{"formula": "WMn3B4", "sg": "Pm", "case": "(100) surface", "xc": "r²SCAN", "surface energy γ [J m⁻²]": 2.83}
{"formula": "Cs2Sb3Te6", "sg": "C2/m", "xc": "r²SCAN+rVV10", "volumetric mass density [g/cm3]": 5.23, "decomposition energy (negative if stable) [meV/atom]": 48, "E_coh [eV per atom]": 2.73, "density of states at the Fermi level [per eV per atom]": 0.49}
{"formula": "BaAgIn4", "sg": "Cmcm", "xc": "r²SCAN+rVV10", "volumetric mass density [g/cm3]": 7.30, "decomposition energy (negative if stable) [meV/atom]": 54, "E_coh [eV per atom]": 3.03, "density of states at the Fermi level [per eV per atom]": 0.31}
{"formula": "Dy2GeO5", "sg": "C2/c", "case": "(10-1) surface", "xc": "r²SCAN+rVV10", "surface energy γ [J m⁻²]": 1.28}
{"formula": "Zr2BS", "sg": "P63/mmc", "xc": "r²SCAN, from the Fermi surface", "⟨ħω_p⟩ [eV]": 4.08}
{"formula": "CaZr2Pd9", "sg": "P4/mmm", "xc": "r²SCAN", "formation energy [eV per atom]": -0.77}
{"formula": "Mg3ZnTe4", "sg": "P-43m", "xc": "G0W0 with the Wannier-Mott model (from r²SCAN)", "remark": "with the binding by the Wannier-Mott model", "theoretical optical band gap (G0W0-BSE) [eV]": 3.43}
{"formula": "Cu2CdSiSe4", "sg": "I-42m", "case": "temperature: 300", "xc": "r²SCAN", "phonon thermal conductivity along the c axis at room temperature from r2SCAN Boltzmann transport calculations [W m-1 K-1]": 3.03}
{"formula": "Cr2VTe4", "sg": "C2/m", "xc": "r²SCAN+rVV10", "magnetic moment per atom [μ_B/atom]": 1.29}
{"formula": "K2Ta3Cl9", "sg": "C2/m", "xc": "r²SCAN", "static dielectric constant κ": 6.3}
{"formula": "Ta2Ni3S8", "sg": "Pbam", "case": "(120) slab, no spin", "xc": "r²SCAN", "remark": "may be polar", "surface energy γ [J m⁻²]": 0.28}
{"formula": "AuAlO2", "sg": "R-3m", "xc": "r²SCAN", "G [GPa]": 77, "Young's modulus E [GPa]": 205}
{"formula": "Li3CuFe2O6", "sg": "C2/m", "xc": "r²SCAN+U", "maximum on-site magnetic moment [Bohr magnetons]": 3.98, "net magnetization [T]": 0.00, "ferromagnetic stabilization energy relative to the lowest competing magnetic order [meV per magnetic atom]": -7}
{"formula": "GdTaB4", "sg": "Pbam", "case": "gap: HSE06, wavelength: 365, period: 100, width: 30, height: 150", "xc": "an index that was given by hand", "remark": "with an index that was given by hand", "polarization extinction ratio (PER) of the wire grid at 365 nm [dB]": 26.1, "WGP transmittance at 365 nm [%]": 66, "film n at 365 nm": 2.68, "imaginary part of the film's refractive index at 365 nm": 2.05}
{"formula": "SrCuO2", "sg": "Cmcm", "xc": "r²SCAN", "theoretical direct band gap [eV]": 1.14, "expt.": "band gap 1.42 eV (single crystal, 300 K, polarized absorption)"}
{"formula": "Hf5Sn3", "sg": "P6_3/mcm", "xc": "r²SCAN+rVV10", "atomic volume [Å³ per atom]": 21.6, "expt.": "volume 21.79 Å³/atom (diffraction)"}
{"formula": "SrAgAs", "sg": "P6_3/mmc", "xc": "r²SCAN", "volumetric mass density [g/cm3]": 6.02, "decomposition energy (negative if stable) [meV/atom]": -64}
{"formula": "Ca2CuSi", "sg": "Amm2", "xc": "r²SCAN", "electron-phonon resistivity at 300 K [μΩ-cm]": 29.0}
{"formula": "GdTaSi", "sg": "P4/nmm", "xc": "r²SCAN", "volumetric mass density [g/cm3]": 9.64, "decomposition energy (negative if stable) [meV/atom]": -21, "E_coh [eV per atom]": 6.19, "density of states at the Fermi level [per eV per atom]": 0.25}
{"formula": "Mg3MoO6", "sg": "R3", "xc": "HSE", "formation energy [eV per atom]": -2.45}
{"formula": "ZnNiO2", "sg": "R-3m", "xc": "r²SCAN+U", "volumetric mass density [g/cm3]": 6.86, "decomposition energy (negative if stable) [meV/atom]": 61}
{"formula": "GaAlN2", "sg": "P3m1", "xc": "HSE", "theoretical direct band gap [eV]": 4.25, "bandgap calculated with spin–orbit coupling (SOC) [eV]": 4.24}
{"formula": "Tm-123 (Ba2TmCu3O7)", "xc": "r²SCAN", "K0 [GPa]": 127}
{"formula": "Rb2CuTaTe4", "sg": "Fddd", "xc": "HSE", "theoretical band-gap energy [eV]": 2.09}